First-principles data

Sn2ZrS3Se3 in P3m1, in the unit cell of TiSn2S3Se3; rev-vdW-DF2; average distance from each atom to its closest neighbor: 2.630 Å; Zr-site bond length averaged over the 6 nearest neighbours: 2.677 Å
AlW3 in Pm-3n; DFT (PBE); volume per atom: 16 Å³ per atom
Al3Ni2 in P-3m1, in the unit cell of Pt2Al3; WC; average DOS within approximately ±0.2 eV of the Fermi level: 0.302 states/eV per atom
Fe5Co4Pd in P4/mmm, -1% biaxial strain in the (001) plane; DFT (PBE); volume per atom: 12 Å³ per atom
Ge5Si in Imm2, +1% (001) biaxial strain; GFN1-xTB (tight binding); strain energy per atom: 1.559 meV per atom; direction-averaged in-plane stress σ_ip (positive for tension): 1.041 GPa
Nb5N6 in P63/mcm; DFT-LDA; lattice parameter along the a axis: 5.154 Å; length of lattice vector c: 10.26 Å; volumetric mass density: 7.715 g cm⁻³; average distance from each atom to its closest neighbor: 2.129 Å; shortest Nb–neighbor distance in the first coordination shell: 2.119 Å; maximum distance from Nb to its first-shell neighbors: 2.170 Å; vs experiment: a = 5.193, c = 10.38 Å (diffraction)
Al2Cs2SO3 in R-3m; PBE0@PBE; calculated smallest valence-to-conduction band gap at the same k-point: 5.483 eV
SnGeS4 in I-4; PBE0@PBE; calculated VBM–CBM gap: 3.8 eV
KS in P-62m; HSE06@PBE; calculated smallest valence-to-conduction band gap at the same k-point: 2.983 eV
sodium lanthanum titanate (NaLaTi2O6) in I-42m, uniaxial [001] strain of -1.5%; DFT (PBEsol); calculated VBM–CBM gap: 2.1 eV
Co7Ti4Ge3Si3 in R3m, -2% (0001) biaxial strain; r2SCAN meta-GGA (remark: doubtful: the average over energy may be far from the value at the Fermi level itself, and can even change the other way); average DOS within approximately ±0.4 eV of the Fermi level: 0.702 states/eV per atom
WMoN2 in P3m1; PET-OMAD-S (machine-learned potential); volume per atom: 10 Å³ per atom
AlGa3P2As2 in Cm; vdW-DF-C09; volume per atom: 22 Å³ per atom
AlBiLa2O6 in R-3; PBE0; calculated smallest valence-to-conduction band gap at the same k-point: 4.098 eV
In2GaSb3 in P3m1; DFT (PBE); single-crystal elastic constant C44: 19.01 GPa
VNb2HfC4 in R3m, (0001) plane strained biaxially by +1%, remaining dimensions unchanged; rev-vdW-DF2; calculated VBM–CBM gap: 0.0 eV
Ag5PS4I2 in Amm2; DFT (PBE); average electron effective mass: 0.20 m_0
hafnium oxide (HfO2) in Pca21; r2SCAN meta-GGA; calculated VBM–CBM gap: 4.9 eV; vs experiment: HfO2 (phase not stated): band gap = 5.65 eV (indirect)
AlLaMgO4 in I4mm; r2SCAN meta-GGA; volumetric mass density: 5.027 g cm⁻³; average distance from each atom to its closest neighbor: 1.876 Å; lattice parameter along the a axis: 3.822 Å; length of lattice vector c: 11.50 Å; Al-site bond length averaged over the 5 nearest neighbours: 2.167 Å
NiCoGeSi in Pm, applied [001]–[010] shear of +4.5%; PET-OMat-S (machine-learned potential); strain energy per atom: 6.957 meV per atom; shear stress σ_s: 3.927 GPa
MoW3Se8 in P-6m2, -1% (0001) biaxial strain; DFT-LDA; calculated smallest valence-to-conduction band gap at the same k-point: 1.429 eV
Sn2SiN4 in Fd-3m; MACE-MPA-0 (machine-learned potential) (remark: without LO-TO splitting); highest Γ-point phonon frequency: 708 cm^-1
HfFe2PbO6 in R32; RPBE; magnetization M: 0.6 μB per atom
NbZr2SiO8 in Cmmm; DFT (PBE) (remark: doubtful); average DOS within approximately ±0.4 eV of the Fermi level: 0.214 states/eV per atom